Calculated properties

Task: estimate the HSE06 result for La2SnSe4 in I-42d, no. 122.
Answer: calculated smallest valence-to-conduction band separation at the same k-point 2.40 eV

Task: estimate the r2SCAN result for MnV2O6 in C2, no. 5.
Answer: E_f -2.4 eV atom⁻¹
As measured, MnV2O6 (C2/m) has a formation enthalpy of -477.9 kcal/mol, or -2.303 eV/atom (298 K, calorimetry).

Q: What does the learned potential PET-MAD (on structures that it relaxed and DFT didn't) give for NaLi3MoO5 in P-1, no. 2 (ion: Li, by: vacancy)?
A: The E_m for Li vacancy migration (ML potential) is 0.67 eV and the activation energy for lithium migration in all three dimensions by the vacancy mechanism, from a machine-learned interatomic potential is 0.86 eV.

Task: estimate the r²SCAN+U+rVV10 result for Rb2FeAuCl6 in C2/m, no. 12.
Answer: E_f -1.4 eV atom⁻¹

Q: What does r2SCAN give for Cu2(AsO4)Cl in P21/m, no. 11?
A: The crystallographic density D_x is 4.45 g cm⁻³, the formation energy with respect to competing phases is 33 meV/atom and the cohesive energy (E_coh) is 3.90 eV atom⁻¹.

Task: estimate the PBE+U result for α-Sr2CrO4 in I4/mmm (remark: without LO-TO splitting).
Answer: highest-frequency Γ mode without LO–TO splitting 738 1/cm

Q: What does PBE give for cubic ZnIn2S4 in Fd-3m, no. 227?
A: The calculated smallest valence-to-conduction band separation at the same k-point is 1.21 eV.
Measurements on ZnIn2S4 (hexagonal, P63mc) find a band gap of 2.5 eV (powder, 300 K, UV-Vis diffuse reflectance).

Task: estimate the r2SCAN result for Gd2Th5O13 in P1, no. 1.
Answer: crystallographic density D_x 9.22 g cm⁻³, formation energy with respect to competing phases 45 meV/atom and cohesive energy (E_coh) 7.76 eV atom⁻¹

Task: estimate the DD-r²SCANH result for anhydrite (CaSO4).
Answer: DD-r²SCANH direct–fundamental gap difference E_g,dir − E_g 0.52 eV

Q: What does r2SCAN give for ScCu4Be in R3m, no. 160?
A: The shear modulus is 66 GPa and the Young's modulus is 171 GPa.

Q: What does r²SCAN+U give for BaGa2O4 in Ama2, no. 40?
A: The E_f is -2.5 eV atom⁻¹.

Task: estimate the r2SCAN result for La2FeO2S2 in Ibam, no. 72.
Answer: calculated smallest valence-to-conduction band separation at the same k-point 1.30 eV

Task: estimate the r2SCAN result for BaRe(PO4)2 in C2/m, no. 12.
Answer: crystallographic density D_x 5.06 g cm⁻³, formation energy with respect to competing phases -2 meV/atom and cohesive energy (E_coh) 5.72 eV atom⁻¹

Task: estimate the r2SCAN result for MgMn5As4 in P-4m2.
Answer: E_f -0.5 eV atom⁻¹

Q: What does r²SCAN+rVV10 give for Hg3Te2Se in C2, no. 5?
A: The crystallographic density D_x is 8.80 g cm⁻³, the formation energy with respect to competing phases is 13 meV/atom and the cohesive energy (E_coh) is 1.84 eV atom⁻¹.

Task: estimate the HSE06 result for Ac2Te2Se in R-3m, no. 166.
Answer: calculated smallest valence-to-conduction band separation at the same k-point 2.18 eV

Task: estimate the r²SCAN+rVV10 result for PbIr2Se3 in P21.
Answer: crystallographic density D_x 11.77 g cm⁻³, formation energy with respect to competing phases 173 meV/atom, cohesive energy (E_coh) 4.66 eV atom⁻¹ and DOS at E_F 0.22 per eV per atom

Q: What does r²SCAN+rVV10 give for Ra2SrTe6 in I422, no. 97?
A: The net magnetization is 0.0 μB/atom.

Task: estimate the r²SCAN+rVV10 result for PdRhS2I2 in C2/m, no. 12.
Answer: calculated VBM–CBM gap 0.0 eV

Task: estimate the r²SCAN+rVV10 result for BaGeSb in Cmcm.
Answer: E_f -0.7 eV atom⁻¹

Task: estimate the r2SCAN result for Cu2N2ICl in Pmn21.
Answer: atomic volume 23 Å³ per atom

Q: What does r²SCAN+U give for Ba2CrOsO6 in P63mc, no. 186?
A: The calculated smallest valence-to-conduction band separation at the same k-point is 1.95 eV.

Q: What does r²SCAN+rVV10 give for K35F39 in P2/m, no. 10?
A: The net magnetization is 0.0 μB/atom.

Task: estimate the r²SCAN+rVV10 result for CsOsO3F3 in P-1.
Answer: net magnetization 0.0 μB/atom

Task: estimate the an optimally tuned hybrid with spin-orbit coupling result for cubic CsK2Sb.
Answer: calculated VBM–CBM gap 2.0 eV
As measured, it has a band gap of 1.0 eV.

Task: estimate the r²SCAN+U result for Hg2GeO4 in I41/a, no. 88.
Answer: atomic volume 18 Å³ per atom
Experimentally, Hg2GeO4 (Fddd) has a volume of 14.35 Å³/atom (diffraction).

Q: What does r²SCANh give for CaZnOS in P3m1?
A: The calculated smallest valence-to-conduction band separation at the same k-point is 3.97 eV and the crystallographic density D_x is 3.70 g cm⁻³.
Experimentally, CaZnOS (P63mc) has an optical gap of 4.5 eV (the peak of the host exciton's band, not its onset, at 10 K, by luminescence excitation spectroscopy, on a powder). Experimentally, CaZnOS (hexagonal, P63mc) has a density of 3.66 g/cm³ (calculated from lattice parameters).

Task: estimate the HSE06 result for CsRbLi2Si4 in Imma.
Answer: calculated VBM–CBM gap 1.3 eV

Task: estimate the r2SCAN result for UCuSn in P63/mmc.
Answer: atomic volume 23 Å³ per atom

Task: estimate the PBEsol+DMFT at 600 K, paramagnetic result for Mn2RuBr7 in C2/m.
Answer: largest single-axis instantaneous local moment from dynamical mean-field theory 4.87 Bohr magnetons and DMFT long-time local moment along one axis in the paramagnetic state, maximum over sites 4.9 Bohr magnetons

Q: What does r²SCAN+U give for Ca2FeO4 in Pbca, no. 61?
A: The atomic volume is 12 Å³ per atom.

Q: What does r2SCAN give for MgV2O5 in Cmcm, no. 63?
A: The dominant hopping parameter t for the frontier d bands is 0.101 eV, the frontier d-level spread is 0.00 eV, the W (frontier d band) is 1.05 eV and the dimensionality of the strong-hopping network is 2.